Calculated properties

Compound & Space group & System & experiment & Functional & Remark & Highest Γ-point phonon frequency [cm^-1] \\
\hline
tetragonal TiBaO$_{3}$ & - & - & highest zone-centre phonon 515 cm⁻¹ (single crystal, Raman) & rigid-ion Morse (force field) & doubtful; without LO-TO splitting & 644 \\
CuO & - & two-dimensional crystal & - & PBE & without LO-TO splitting & 574 \\
KBiF6 & P42/mcm & - & - & PBEsol & without LO-TO splitting & 564 \\
TiWO5 & I4mm & - & - & PET-MAD-S 1.6 (machine-learned potential) & without LO-TO splitting & 1023 \\
rocksalt ScS & - & (110) plane strained biaxially by +1.5% & - & PBE & without LO-TO splitting & 302 \\
InScN$_{2}$ & R$\bar{3}$m, rhombohedral & - & - & r2SCAN & without LO-TO splitting & 600 \\
smithsonite (ZnCO$_{3}$) & - & (0001) plane strained biaxially by +1.5% & unstrained ZnCO3 (R-3c): highest zone-centre phonon 1408 cm⁻¹ (powder, Raman) & PBEsol & without LO-TO splitting & 1390 \\
HfZrSO & P3m1 & - & - & PBEsol & without LO-TO splitting & 368 \\
Mg$_{2}$Ba & P6$_{3}$/mmc, hexagonal & - & - & MACE-MPA-0 (machine-learned potential) & without LO-TO splitting & 203 \\
B2 CoAl & Pm-3m & - & - & PET-MAD-S 1.6 (machine-learned potential) & without LO-TO splitting & 354 \\
Pd6Ge2Si & P-6 & - & - & PET-OMat-S (machine-learned potential) & without LO-TO splitting & 294 \\
Sc3In2N5 & I4/mmm & +1.5% biaxial strain in the (001) plane & - & PET-MAD-S 1.6 (machine-learned potential) & without LO-TO splitting & 637 \\
BeZnS2 & P3m1 & - & - & r2SCAN+D3(BJ) & without LO-TO splitting & 573 \\
TiCuBaO$_{4}$ & I4mm, tetragonal & - & - & MACE-MPA-0 (machine-learned potential) & without LO-TO splitting & 661 \\
Mn2PCl & P3m1 & - & - & PET-OMat-S (machine-learned potential) & not the ground state; without LO-TO splitting & 502 \\
WSSe & R3m, rhombohedral & - & WSSe (Janus 2H-type monolayer, P3m1): highest zone-centre phonon 423 cm⁻¹ (monolayer, 10 K, Raman) & GFN1-xTB (tight binding) & without LO-TO splitting & 418 \\
CrRuCN & P$\bar{6}$m2, hexagonal & - & - & PET-OMat-S (machine-learned potential) & without LO-TO splitting & 661 \\
TaKO$_{3}$ & Pm$\bar{3}$m, cubic & - & highest zone-centre phonon 543 cm⁻¹ (powder, 300 K, infrared reflectivity) & r2SCAN & without LO-TO splitting & 520 \\
HfZr2TiO8 & C222 & -0.8% uniaxial strain along [001] & - & PBEsol & without LO-TO splitting & 811 \\
CdHgZn2Te4 & I-4 & - & - & PET-OMat-S (machine-learned potential) & without LO-TO splitting & 167 \\
GeSi$_{3}$ & P2/m, monoclinic & (001) plane strained biaxially by +2.4% & Si0.75Ge0.25 (diamond-type random alloy, Fd-3m): highest zone-centre phonon 502 cm⁻¹ (film, 300 K, Raman scattering) & PBE & without LO-TO splitting & 473 \\
B$_{4}$N$_{3}$P & Imm2, orthorhombic & - & - & GFN1-xTB (tight binding) & without LO-TO splitting & 1497 \\
HgZn4S5 & R3m & - & - & PBEsol & without LO-TO splitting & 339 \\
KCsF$_{2}$ & P4/mmm, tetragonal & - & - & PET-MAD-S 1.6 (machine-learned potential) & without LO-TO splitting & 214 \\
SnIn$_{5}$ & R32, rhombohedral & - & - & PET-MAD-S 1.6 (machine-learned potential) & without LO-TO splitting & 109 \\
HfZnP$_{2}$ & R3m, rhombohedral & - & - & PET-MAD-S 1.6 (machine-learned potential) & without LO-TO splitting & 365 \\
HgMgNa$_{2}$ & P6$_{3}$/mmc, hexagonal & - & - & LDA & without LO-TO splitting & 211 \\
4H-Ge & P63/mmc & +2.25% biaxial strain in the (10-10) plane, other dimensions held & unstrained Ge (diamond, Fd-3m): highest zone-centre phonon 300.6 cm⁻¹ (Raman) & MACE-MPA-0 (machine-learned potential) & without LO-TO splitting & 260 \\
InN & F-43m & -2% biaxial strain in the (001) plane & InN (F-43m): highest zone-centre phonon 457 cm⁻¹ (film, Raman scattering) & GFN1-xTB (tight binding) & without LO-TO splitting & 434 \\
Ga$_{3}$InN$_{4}$ & P3m1, trigonal & - & - & r2SCAN & without LO-TO splitting & 724 \\
SnZnPb$_{4}$Te$_{6}$ & P$\bar{3}$m1, trigonal & - & - & MACE-MPA-0 (machine-learned potential) & without LO-TO splitting & 138 \\
SnZnO2 & P4mm & - & - & LDA & without LO-TO splitting & 548 \\